DFT results

wurtzite CdS, -2% uniaxial strain parallel to [0001] | PBEsol (remark: doubtful) | average high-frequency dielectric constant: 6.246 | directionally averaged long-wavelength refractive index: 2.499 [experiment: unstrained CdS (P63mc): refractive index = 2.32; unstrained CdS (wurtzite, P63mc): electronic permittivity = 5.32 (298 K)]
SrLaAuSTe₂ (Cmcm), (001) plane strained biaxially by +1.6%, remaining dimensions unchanged | PBEsol (remark: doubtful) | average high-frequency dielectric constant: 10.05 | directionally averaged long-wavelength refractive index: 3.171
InGa₃S₄Te₂ (P1) | PBEsol | average high-frequency dielectric constant: 7.547 | directionally averaged long-wavelength refractive index: 2.747
indium sulfide In₂S₃ (Fddd) | PBEsol (remark: doubtful) | average high-frequency dielectric constant: 8.550 | directionally averaged long-wavelength refractive index: 2.924 [experiment: In2S3 (I41/amd): electronic permittivity = 6.5; In2S3 (γ, P-3m1): refractive index = 3.06 (300 K, As-doped)]
KNaLi₂Be₄P₄ (C2/m) | PBEsol | average high-frequency dielectric constant: 8.343 | directionally averaged long-wavelength refractive index: 2.888
Na₄Be₄As₃P (I4mm) | r2SCAN | average high-frequency dielectric constant: 7.143 | directionally averaged long-wavelength refractive index: 2.673
monoclinic AlNbO4 (C2/m) | PBEsol | average high-frequency dielectric constant: 4.192 | directionally averaged long-wavelength refractive index: 2.047
KNaMg2P2 (P4mm) | PBEsol | average high-frequency dielectric constant: 6.648 | directionally averaged long-wavelength refractive index: 2.578 | optical anisotropy Δn (ne − no): -0.253
strontium scandium oxide SrSc₂O₄ (Fd3̄m) | PBEsol | average high-frequency dielectric constant: 4.175 | directionally averaged long-wavelength refractive index: 2.043 | optical anisotropy Δn (ne − no): 0.000
SiO₂ (P6₃22), +3.38% [112̄0]/[11̄00] shear strain | LDA (remark: doubtful: the cells may differ in a second way, such as a distortion that only some of them made, so their differences needn't come from the stated change) | average high-frequency dielectric constant: 2.179 [experiment: unstrained SiO2 (amorphous): electronic permittivity = 2.13 (293 K, square of refractive index)]
Mg2Sb2S4BrCl (Cm) | PBEsol | average high-frequency dielectric constant: 7.254 | directionally averaged long-wavelength refractive index: 2.693
Zn3Al2Se6 (R3) | r2SCAN | average high-frequency dielectric constant: 5.790 | directionally averaged long-wavelength refractive index: 2.406 | optical anisotropy Δn (ne − no): 0.029
potassium thallium indium fluoride KTl₂InF₄ (Pm) | LDA | average high-frequency dielectric constant: 4.362 | directionally averaged long-wavelength refractive index: 2.088
zinc-blende BeSe (F-43m) | SOGGA11 | average high-frequency dielectric constant: 6.168 | directionally averaged long-wavelength refractive index: 2.483 | optical anisotropy Δn (ne − no): 0.000 [experiment: electronic permittivity = 6.1]
LaGeN₂F (Cmcm) | PBEsol | average high-frequency dielectric constant: 5.630 | directionally averaged long-wavelength refractive index: 2.373
rubidium cesium magnesium bromide RbCsMgBr₄ (I4mm) | r2SCAN | average high-frequency dielectric constant: 2.773 | directionally averaged long-wavelength refractive index: 1.665 | optical anisotropy Δn (ne − no): -0.019
sodium indium gallium hydride Na₂InGaH₄ (Amm2), +2.4% strain along the [001] axis, no transverse cell relaxation | PBEsol (remark: doubtful) | average high-frequency dielectric constant: 7.510 | directionally averaged long-wavelength refractive index: 2.740
Ba₂LuAsO₆ (Fm3̄m) | BLYP | average high-frequency dielectric constant: 4.535 | directionally averaged long-wavelength refractive index: 2.130 | optical anisotropy Δn (ne − no): 0.000
PoGa₂S₄ (I4/m) | r²SCAN+D3(BJ) | average high-frequency dielectric constant: 6.592 | directionally averaged long-wavelength refractive index: 2.568 | optical anisotropy Δn (ne − no): -0.357
cubic double perovskite Sr₂AlTaO₆ | LDA | average high-frequency dielectric constant: 4.400 | directionally averaged long-wavelength refractive index: 2.098 | optical anisotropy Δn (ne − no): 0.000
Zn₃SSeTe (Cm), +3.38% [001]/[010] shear strain | PBEsol (remark: doubtful) | average high-frequency dielectric constant: 7.663 | directionally averaged long-wavelength refractive index: 2.768
Ra₄AsP₃H₄ (R3m) | PBEsol (remark: doubtful) | average high-frequency dielectric constant: 7.162 | directionally averaged long-wavelength refractive index: 2.676
CdHgC₄N₄Se₃S (P1) | r²SCAN+D3(BJ)-ATM | average high-frequency dielectric constant: 3.520 | directionally averaged long-wavelength refractive index: 1.876
Mg₄Cd₂Te₅Se (P1) | PBEsol | average high-frequency dielectric constant: 6.327 | directionally averaged long-wavelength refractive index: 2.515
fergusonite LuNbO₄ (C2/c) | PBEsol | average high-frequency dielectric constant: 5.077 | directionally averaged long-wavelength refractive index: 2.253
HfTi3Si2C6 (P3m1), +0.75% biaxial strain in the (0001) plane | PBEsol (remark: doubtful) | average high-frequency dielectric constant: 16.63 | directionally averaged long-wavelength refractive index: 4.078
fluorite CaF₂ | r²SCAN+D3(BJ)-ATM | average high-frequency dielectric constant: 2.197 | directionally averaged long-wavelength refractive index: 1.482 | optical anisotropy Δn (ne − no): 0.000 [experiment: electronic permittivity = 2.047 (fluorite, 80 K), refractive index = 1.41 (at 4000 nm); CaF2 (Fm-3m): size of the birefringence = 0.0025 (evaporated film, from columnar microstructure, optic axis normal to film)]
SrCaBi2B2S8 (Cm) | PBEsol | average high-frequency dielectric constant: 7.298 | directionally averaged long-wavelength refractive index: 2.701
La₂Ti₂GeO₉ (C2/m) | PBEsol | average high-frequency dielectric constant: 5.114 | directionally averaged long-wavelength refractive index: 2.261
KAsF₄ (C2) | r2SCAN | average high-frequency dielectric constant: 2.141 | directionally averaged long-wavelength refractive index: 1.463
CsRb₃Sr₂Ca₂As₄ (Fmm2) | PBEsol (remark: doubtful) | average high-frequency dielectric constant: 6.159 | directionally averaged long-wavelength refractive index: 2.482
NaCa₂SbO (P4/mmm) | PBEsol (remark: doubtful) | average high-frequency dielectric constant: 10.66 | average κL at 300 K: 5.107 W/(m·K) | in-plane (⊥ c) lattice thermal conductivity at 300 K: 5.350 W/(m·K) | c-axis lattice thermal conductivity at 300 K: 4.622 W/(m·K) | average κL at 300 K (isotopically pure): 5.160 W/(m·K) | directionally averaged long-wavelength refractive index: 3.266